Measurements on Li(H2SeO3)(HSeO3) (Pc) find a formation enthalpy of -1371.7 kJ/mol (single crystal, 298.15 K, solution calorimetry). Calculations on Li(H2SeO3)(HSeO3) in Pc, no. 7 with DFT (PBE) yield a formation energy of -1.05 eV/atom.
As measured, ZrSi (Pnma) has a formation enthalpy of -37 kcal/mol, or -0.802 eV/atom (FeB type, 298 K). Calculations on alpha-ZrSi with r2SCAN0 yield a formation energy of -1.06 eV/atom.
With vdW-DF2, we obtain for α-BaZn2As2 a formation energy of -0.71 eV/atom.
Experimentally, CoCO3 (R-3c) has a formation enthalpy of -713 kJ/mol (298 K). Calculations on CoCO3 in R-3c with r2SCAN+D4 yield a formation energy of -1.41 eV/atom.
Calculations on Ca2Ge in Pnma, no. 62 with revPBE yield a formation energy of -0.59 eV/atom.
Measurements on CuSiO3·H2O (R-3) find a formation enthalpy of -324.8 kcal/mol for CuSiO3(H2O) (dioptase). Calculations on dioptase (CuSiO3·H2O) with HSE06+D3 yield a formation energy of -1.67 eV/atom.
With BLYP, we obtain for Ba4Ru3O10 in Cmce, no. 64 a formation energy of -2.02 eV/atom.
Measurements on SrMoO4 (I41/a) find a formation enthalpy of -1549 kJ/mol (298 K, Kubaschewski's thermochemical tables). With DFT (PBEsol), we obtain for scheelite-type SrMoO4 in I4_1/a, no. 88 a formation energy of -2.61 eV/atom.
Calculations on ordered Ba0.6Sr0.4TiO3 in C2/m, no. 12 with r2SCAN+D4 yield a formation energy of -3.47 eV/atom.
With r2SCAN+D4, we obtain for iseite (Mn2Mo3O8) a formation energy of -2.15 eV/atom.
Experiment gives Al2O3 (R-3c) a formation enthalpy of -1675.7 kJ/mol (corundum, 298 K, internally consistent dataset, optimised value). With PBE+D3, we obtain for alpha-Al2O3 in R-3c a formation energy of -3.07 eV/atom.
Experiment gives SrB4O7 (Pmn21) a formation enthalpy of -2.8783 eV/atom (orthorhombic, 298 K). With r2SCAN+D3, we obtain for SrB4O7 in Pmn21 a formation energy of -2.86 eV/atom.
As measured, GaTe (C2/m) has a formation enthalpy of -78 kJ/mol, or -0.40421 eV/atom (298 K, calorimetry). Calculations on monoclinic GaTe in C2/m, no. 12 with optB88-vdW yield a formation energy of -0.35 eV/atom.
In the lab, WOCl4 (I4) shows a formation enthalpy of -671.1 kJ/mol (tetragonal, 298 K). Calculations on WOCl4 in I4, no. 79 with PET-MAD (a learned potential that was trained on r2SCAN), at its own relaxed structure and not DFT's yield a formation energy of -1.39 eV/atom.
Calculations on Cs4Ge(P2Se6)2 in Pca2_1, no. 29 with r2SCAN meta-GGA yield a formation energy of -0.70 eV/atom.
Calculations on SmNbO4 in C2/c with B3LYP yield a formation energy of -3.46 eV/atom.
With HSE06 hybrid DFT, we obtain for Hf2Au in I4/mmm, no. 139 a formation energy of -0.45 eV/atom.
With DFT (PBE), we obtain for BaMnO3 in P6_3mc, no. 186 a formation energy of -2.31 eV/atom.
Calculations on BaZnF4 in Cmc2_1, no. 36 with DFT (PBE) yield a formation energy of -3.10 eV/atom.
With optB88-vdW, we obtain for HfRh3 in Pm-3m a formation energy of -0.76 eV/atom.
Calculations on lacunar spinel GaMo4S8 in F-43m, no. 216 with r2SCAN meta-GGA yield a formation energy of -0.93 eV/atom.
Calculations on cubic Cs2SnBr6 with BLYP yield a formation energy of -1.26 eV/atom.
With revPBE, we obtain for SmCrO3 in Pnma a formation energy of -2.60 eV/atom.
With vdW-DF-cx, we obtain for LiInS2 in Pna21 a formation energy of -0.96 eV/atom.
Calculations on RhSn2 in I4/mcm with PBE0 yield a formation energy of -0.54 eV/atom.
With HSE06+D3, we obtain for Cs2HgSe2 in Pbam a formation energy of -1.02 eV/atom.
When LaIn3 (Pm-3m) is measured, the formation enthalpy is -209 kJ/mol (AuCu3 type, 298 K, calorimetry). With r2SCAN0, we obtain for LaIn3 in Pm-3m, no. 221 a formation energy of -0.67 eV/atom.
Experimentally, BaSO4 (Pnma) has a formation enthalpy of -1465 kJ/mol (298.15 K). Calculations on BaSO4 in Pnma, no. 62 with DFT-LDA yield a formation energy of -2.61 eV/atom.
Calculations on GdAgGe in P-62m, no. 189 with HSEsol yield a formation energy of -0.73 eV/atom.
As measured, ScB2 (P6/mmm) has a formation enthalpy of -63.3 kcal/mol (298 K). Calculations on AlB2-type ScB2 in P6/mmm, no. 191 with BEEF-vdW yield a formation energy of -0.85 eV/atom.
In experiments on IrSi (Pnma), the formation enthalpy is -129 kJ/mol. With LAK, we obtain for orthorhombic IrSi a formation energy of -0.71 eV/atom.
As measured, Cu2O(SO4) (C2/m) has a formation enthalpy of -927.6 kJ/mol (298 K). Calculations on dolerophanite (Cu2O(SO4)) with HSE06 hybrid DFT yield a formation energy of -1.09 eV/atom.